CaZn2Al2 (I4/mmm): calculated and measured properties

Lattice constant c
- calculated, r²SCAN: 11.25 Å
- lab: 11.671 Å

Lattice constant a
- calculated, r²SCAN: 4.109 Å
- lab: 4.127 Å